[DFT (r2SCAN)] NaAcTcO4 (Aem2): average volume per atom = 14 Å^3/atom
[DFT (r2SCAN)] SrNi5GeSi2 (Cmcm): average volume per atom = 14 Å^3/atom
[DFT (r2SCAN)] Lu2CuRuO6 (P21/m): average volume per atom = 11 Å^3/atom
[DFT (r2SCAN)] ReMnSi (Pnma): average volume per atom = 13 Å^3/atom
[hybrid DFT (HSE06)] SnF2 (P41212): average volume per atom = 20 Å^3/atom; vs experiment: SnF2 (P212121): volume = 18.11 Å³/atom (diffraction)
[DFT (r2SCAN)] Y2Rh3PtSi4 (P4mm): average volume per atom = 17 Å^3/atom
[DFT (r2SCAN)] CeOsB2 (Pnma): average volume per atom = 13 Å^3/atom
[DFT (PBE)] Cs2Ag2SnTe4 (P42/mcm): average volume per atom = 41 Å^3/atom
[hybrid DFT (HSE06)] Cs2PdI2Cl4 (I4/mmm): average volume per atom = 35 Å^3/atom; vs experiment: volume = 33.15 Å³/atom (diffraction)
[DFT (r2SCAN)] Na2MnCl4 (Pbam): average volume per atom = 22 Å^3/atom; vs experiment: volume = 22.66 Å³/atom (diffraction)
[DFT (r2SCAN)] MnGaB (Cmmm): average volume per atom = 12 Å^3/atom
[DFT (r2SCAN)] Tl2Bi2SnSe6 (P-31m): average volume per atom = 31 Å^3/atom
[DFT (PBE)] YZnPO (R-3m): average volume per atom = 17 Å^3/atom
[DFT (r2SCAN)] Sc4IrPt6Ga6 (Im-3m): average volume per atom = 16 Å^3/atom
[hybrid DFT (HSE06)] cubic perovskite TlCaF3: average volume per atom = 18 Å^3/atom
[DFT (r2SCAN)] BaHgPb (P3m1): average volume per atom = 36 Å^3/atom
[r2SCAN+U] AgMoF6 (P-1): average volume per atom = 16 Å^3/atom
[r2SCAN+rVV10] Ca2SbTeI5 (C2/m): average volume per atom = 39 Å^3/atom
[r2SCAN+U] Mn2RhTiO6 (P1): average volume per atom = 11 Å^3/atom
[DFT (r2SCAN)] Na2SiH6 (Fm-3m): average volume per atom = 10 Å^3/atom
[DFT (PBE)] antiperovskite Sc3InC (Pm-3m): average volume per atom = 19 Å^3/atom
[r2SCAN+U] Co17VO24 (P-3m1): average volume per atom = 10 Å^3/atom
[HSE06+D3] AgGaGeTe4 (I-4): average volume per atom = 29 Å^3/atom
[DFT (r2SCAN)] Ni3Ga4 (P4/mmm): average volume per atom = 13 Å^3/atom; vs experiment: Ni3Ga4 (Ia-3d): volume = 13.27 Å³/atom (diffraction)